compound; space group; functional; remark; result; measured
Tutton salt K2Mg(SeO4)2·6H2O; -; r2SCAN; -; "electron density-of-states effective mass 0.63 m₀; effective conduction band density of states (300 K) 1.3e+19 cm⁻³; energy separation between the two lowest conduction bands 0.55 eV; hole density-of-states effective mass 39 m₀; effective density of states in the valence band at 300 K 6.2e+21 cm⁻³; valence-band separation Ev1 − Ev2 0.00 eV"; -
Ca-Au-Bi compound Ca2Au3Bi; P6/mmm, No. 191; r2SCAN; -; "Ca 3d PDOS at EF (states/eV/Ca atom) 0.44; Au 5d PDOS at EF (states/eV/Au atom) 0.073; Bi 6s PDOS at EF (states/eV/Bi atom) 0.024; Bi 6p PDOS at EF (states/eV/Bi atom) 0.66"; -
yttrium titanium rhodium phosphide Y2TiRh4P3; P-4m2, No. 115; r2SCAN; metallic, and in good metals electrons carry most of the heat; "K/G 2.91; longitudinal wave velocity 5.78 km/s; transverse sound velocity 2.80 km/s; average acoustic velocity 3.15 km/s; Debye temperature (ΘD) 370 K; minimum lattice thermal conductivity 0.99 W/mK"; -
C12H20AuF6N4Sb; P-1, No. 2; HSE06; -; "calculated direct gap Eg^dir 4.42 eV; calculated band gap including spin-orbit coupling 4.27 eV; calculated spin-orbit-corrected direct band-gap energy 4.34 eV"; -
Mn-Ir-Ga compound MnIr2Ga4; R-3m, No. 166; r2SCAN; -; "mean Bader atomic volume of manganese 10.7 Å3; mean Bader atomic volume of iridium 21.7 Å3; mean Bader atomic volume of gallium 13.0 Å3"; -
Rb2USe3S; Immm, No. 71; r²SCAN+rVV10; -; "K/G 2.66; longitudinal wave velocity 3.18 km/s; transverse sound velocity 1.59 km/s; average acoustic velocity 1.78 km/s; Debye temperature (ΘD) 164 K; minimum lattice thermal conductivity 0.34 W/mK"; -
CsFeH3CP2O10; P21/c; r²SCAN+U+rVV10; -; "main component Vzz of the EFG tensor at C 3.69 ×10²¹ V/m²; (Vxx − Vyy)/Vzz at the C site 0.29"; -
2H-MoSe2; P63/mmc; r²SCAN+rVV10; -; "valence-band hole effective mass within the ab plane 0.84 m₀; hole effective mass along the c axis 1.2 m₀"; MoSe2 (P63/mmc): hole mass 0.6 m_e (monolayer, 80 K, micro-ARPES)
Rh-Pt-Zn compound Rh2PtZn; Cm, No. 8; r2SCAN; -; "bare conduction-electron plasma energy Ep 5.28 eV; unscreened plasma energy (minimum over polarisation directions) 3.57 eV; plasmonic quality factor −ε1/ε2 at 633 nm 0.47; solar absorptance of an opaque sample 28 %; fraction of daylight transmitted by a 10-nm-thick film 16 %; width of the energy range where the principal components of Re ε differ in sign 0.00 eV"; -
Ca-Cu-Ga compound Ca3Cu7Ga2; R-3m, No. 166; r2SCAN; -; "free-carrier plasma frequency 3.78 eV; Fermi velocity vF (rms) 4.73 ×10⁵ m/s; ρ·λ 18.3 ×10⁻¹⁶ Ω m²; lowest plasma frequency ωp 3.74 eV; highest plasma frequency ωp in any direction 3.85 eV; ρλ product along the best axis 17.5 ×10⁻¹⁶ Ω m²"; -
CaPu2Cl8; C2/m; r²SCAN+rVV10; -; "E above hull 46 meV atom⁻¹; cohesive energy (E_coh) 4.38 eV/atom; calculated density 4.69 g/cm3; formation energy with SOC -2.532 eV/atom"; -
BaRu2Xe5F22; Fmmm, No. 69; r2SCAN; -; "F 2p orbital occupancy per atom 5.5; barycentre of the filled part of the F 2p band referenced to the valence band edge Ev -2.87 eV"; -
tungsten manganese boride WMn2B4; Immm, No. 71; r2SCAN; -; "mean Bader atomic volume of tungsten 11.4 Å3; mean Bader atomic volume of manganese 9.0 Å3; mean Bader atomic volume of boron 7.6 Å3"; -
C24H12Cl4O8S8; C2/m, No. 12; r²SCAN+rVV10; -; cell volume per atom 12.6 Å^3/atom; -
KScGeCl6; P-31c, No. 163; r²SCAN+rVV10; -; "Cl 3p orbital occupancy per atom 5.5; barycentre of the filled part of the Cl 3p band referenced to the valence band edge Ev -2.37 eV"; -
uranium dinitride (UN2); Fm-3m, No. 225; r²SCAN shifted to the HSE06 gap; -; "long-wavelength limit of the optical refractive index n∞ 3.94; high-frequency dielectric constant 15.5; index of refraction at 589 nm 4.80; E_onset (direct absorption, α = 1/μm) 1.76 eV; calculated absorption threshold measured from the band-gap energy 0.31 eV; E_onset (direct absorption, α = 10/μm) 1.85 eV"; -
Ca2Pt4Ge3As; P-4m2, No. 115; r2SCAN; -; "reflectance at a wavelength of 450 nm 45 %; reflectance at a wavelength of 550 nm 55 %; reflectance at a wavelength of 633 nm 64 %; reflectance at a wavelength of 650 nm 65 %"; -
Pd-Pt-In compound PdPtIn2; P4/mmm, No. 123; r2SCAN; -; "free-carrier plasma frequency 7.54 eV; Fermi velocity vF (rms) 11.1 ×10⁵ m/s; ρ·λ 9.79 ×10⁻¹⁶ Ω m²; lowest plasma frequency ωp 7.35 eV; highest plasma frequency ωp in any direction 7.63 eV; ρλ product along the best axis 9.38 ×10⁻¹⁶ Ω m²"; -
Ca-La compound Ca5La; P-62m, No. 189; r2SCAN; -; "minimum Ca–Ca interatomic distance 3.83 angstrom; dNN(Ca–La) 3.89 angstrom"; -
NpTe2Br2; C2/m, No. 12; r²SCAN+rVV10; -; absolute value of the spin moment μS at the Np site (SOC included) 3.30 μB; -
Ca4GeI4; C2/m, No. 12; r²SCAN+rVV10; -; valence-band separation Ev1 − Ev2 0.72 eV; -
cesium rubidium protactinium oxide Cs2RbPaO4; P2/m, No. 10; r2SCAN; -; "hole effective mass at 12° from [10−1] 1.0 m₀; hole effective mass at 14° from [101] 4.6 m₀; mh* along b 5.5 m₀"; -
CeAgTeS; R-3m, No. 166; r²SCAN+rVV10 shifted to the HSE06 gap; -; "calculated absorption threshold measured from the band-gap energy 0.41 eV; E_onset (direct absorption, α = 10/μm) 3.87 eV; coefficient of direct absorption for 589 nm light 0.00 per μm; theoretical maximum power conversion efficiency of a 0.5 μm thick solar cell from direct absorption 7.0 %"; -
cesium lead mercury oxide Cs2PbHgO4; C2, No. 5; r2SCAN; -; electronic band gap at the r2SCAN level without SOC 1.69 eV; -
SrAu2GeSe4; I222, No. 23; r²SCAN+rVV10; -; K0 33 GPa; -
BaCaZn3; Cmcm; r2SCAN; -; calculated energy band gap 0.00 eV; -
metascolecite (CaAl2Si3O10·2H2O); -; r2SCAN; -; K0 55 GPa; -
Sc-Ag-In compound Sc2AgIn; Fm-3m, No. 225; r2SCAN; -; K0 82 GPa; -
palladium tin telluride Pd5SnTe; P4/mmm, No. 123; r2SCAN; -; "Pd 4d PDOS at EF (states/eV/Pd atom) 0.47; Sn 5s PDOS at EF (states/eV/Sn atom) 0.061; Sn 5p PDOS at EF (states/eV/Sn atom) 0.75; Te 5s PDOS at EF (states/eV/Te atom) 0.13; Te 5p PDOS at EF (states/eV/Te atom) 0.60"; -
Ni-Pt-Bi compound NiPtBi4; P2/m, No. 10; r²SCAN+rVV10; -; "abs. cross section per particle volume (small sphere in water, 400–700 nm) 14 μm²/μm³; abs. cross section per particle volume (small sphere in water, 700–1350 nm) 4.4 μm²/μm³"; -
yttrium titanium ruthenium silicide Y2TiRuSi2; P-4m2, No. 115; r2SCAN; -; K0 105 GPa; -
Sc-Zr-Fe-Ir compound ScZrFeIr; F-43m, No. 216; r2SCAN; -; absolute value of the spin moment μS at the Fe site (SOC included) 1.59 μB; -